Task: estimate the GGA-PBEsol result for Cs2AgTaS4 [Fddd] (+2% uniaxial strain along [001]).
Answer: V/N 31.9 Å³/atom
Measurements on unstrained Cs2AgTaS4 (Fddd) find a volume of 32.40 Å³/atom (diffraction).

Task: estimate the LDA result for NiCu₃As₂ [P4̄m2] (at the lattice parameters of PtCu₃As₂).
Answer: mean nearest-neighbour (NN) spacing 2.497 Å and avg. NN distance at the Ni site (12 neighbors) 2.594 Å

Q: What does PBE0@PBE give for sphalerite (ZnS) (+1% biaxial (111) strain at constant perpendicular cell length)?
A: The calculated direct gap Eg,dir is 3.928 eV.
Measurements on unstrained ZnS (zincblende, F-43m) find a band gap of 3.54 eV (300 K, direct).

Task: estimate the GGA-PBEsol result for antiperovskite Rb3AuO [Pm-3m].
Answer: polycrystalline longitudinal elastic wave velocity vl 2.602 km s⁻¹, speed of sound (shear waves, polycrystal) 1.473 km s⁻¹ and Debye temperature from elastic constants 152.4 K

Q: What does r²SCAN give for ScP2S4I [P4/mmm]?
A: The N(E) within ~0.2 eV of EF is 0.267 states/eV per atom.

Task: estimate the SevenNet-l3i5 (machine-learned potential) result for Ta₂ZrCN₂ [Cm].
Answer: formation energy from the elements -0.90 eV atom⁻¹

Q: What does GGA-PBE give for dhcp Pd [P63/mmc]?
A: The K0 is 171 GPa.
Measurements on Pd (fcc, Fm-3m) find a bulk modulus of 189 GPa.

Task: estimate the revPBE result for ZrTaNbN₃ [C2/c] (+1% [001] uniaxial strain).
Answer: calculated band-gap energy 0.00 eV

Q: What does GGA-PBEsol give for TaVO₄ [P2₁/c]?
A: The V/N is 10.9 Å³/atom.

Task: estimate the GGA-PBEsol result for Ba₂NiMoO₆ [Fm3̄m] (at the lattice parameters of Sr₂NiMoO₆).
Answer: net spin moment 0.20 Bohr magnetons per atom

Q: What does LAK give for Si2GeSn [P-4m2]?
A: The V/N is 25.2 Å³/atom.

Task: estimate the WC result for PtCoPd [P3m1].
Answer: N(E) within ~0.2 eV of EF 1.111 states/eV per atom, ⟨vF⟩ 3.679 10⁵ m/s, spin polarization near the Fermi level -65.18 % and maximum local spin moment 2.034 Bohr magnetons